DFT results

* rhombohedral NaLaSn2O6 (R3, No. 146): SCAN+rVV10 volume 12.7 Å³/atom
* orthorhombic HgSe (mercury selenide) (Pnma, No. 62), -0.75% equibiaxial strain in (100): r2SCAN+D3(BJ) volume 27.5 Å³/atom [lab value: unstrained HgSe (F-43m): volume = 28.07 Å³/atom (diffraction)]
* LiFeZrSnO6 (R3): MACE-MPA-0 (machine-learned potential) (remark: not the ground state) volume 11.7 Å³/atom
* tetragonal TiCo2Al2 (I4/mmm, No. 139): r2SCAN meta-GGA volume 13.4 Å³/atom
* hexagonal NaAuTe (P63mc, No. 186): PET-MAD-S 1.6 (machine-learned potential) (remark: doubtful) volume 26.8 Å³/atom [lab value: NaAuTe (P63/mmc): volume = 25.54 Å³/atom (diffraction)]
* monoclinic indium tantalate, +0.5% equibiaxial strain in (001): HSE12s volume 12.0 Å³/atom [lab value: unstrained InTaO4 (P2/c): volume = 11.98 Å³/atom (diffraction)]
* orthorhombic BaSr3H4P4 (Imm2, No. 44): PET-MAD-S 1.6 (machine-learned potential) volume 22.9 Å³/atom
* tetragonal Nb2Pt (I4/mcm, No. 140): r2SCAN+SOC volume 17.7 Å³/atom
* monoclinic MgZnCd5O7 (Cm, No. 8): r2SCAN meta-GGA volume 14.8 Å³/atom
* cubic ScTiAl6 (Fm-3m, No. 225): LAK volume 16.4 Å³/atom
* Cu3Au-type Pt3Sn, -2% equibiaxial strain in (001): DFT (PBEsol) volume 15.8 Å³/atom [lab value: unstrained Pt3Sn (Pm-3m): volume = 16.00 Å³/atom (diffraction)]
* orthorhombic AlBNSb (Pmm2, No. 25): DFT (PBEsol) volume 14.4 Å³/atom
* NaScSeTe (R3m): HSE06 hybrid DFT volume 25.9 Å³/atom
* orthorhombic LuTiNO2 (I212121, No. 24): r2SCAN meta-GGA volume 11.3 Å³/atom
* cubic Ta6RuCo (Pm-3, No. 200): optPBE-vdW volume 16.9 Å³/atom
* tetragonal NaCuC2 (P4/mmm, No. 123), -0.5% axial strain in the [100] direction: r2SCAN meta-GGA volume 17.0 Å³/atom
* tetragonal Hf4RhZn (P4/mmm, No. 123): r2SCAN+SOC volume 19.0 Å³/atom
* rhombohedral Al2NP (R3m, No. 160), -2.4% equibiaxial strain in (0001): r2SCAN+D3(BJ) volume 14.2 Å³/atom
* tetragonal SrFeCoP2 (I-4m2, No. 119): DFT (PBEsol) volume 15.8 Å³/atom
* orthorhombic SiSn (Pmma, No. 51), +1.2% equibiaxial strain in (001): HSE06 hybrid DFT volume 27.2 Å³/atom
* rhombohedral SnBi2S2Te2 (R3m, No. 160): DFT-LDA volume 28.1 Å³/atom
* trigonal BaScMg2In2 (P-3m1, No. 164): vdW-DF-cx volume 28.4 Å³/atom
* trigonal CaMg5Sb4 (P-3m1, No. 164): PET-OMAD-S (machine-learned potential) volume 26.7 Å³/atom
* CdGaAlSSe3 (P1), +2% biaxial strain in the (001) plane: HSE06 hybrid DFT volume 25.9 Å³/atom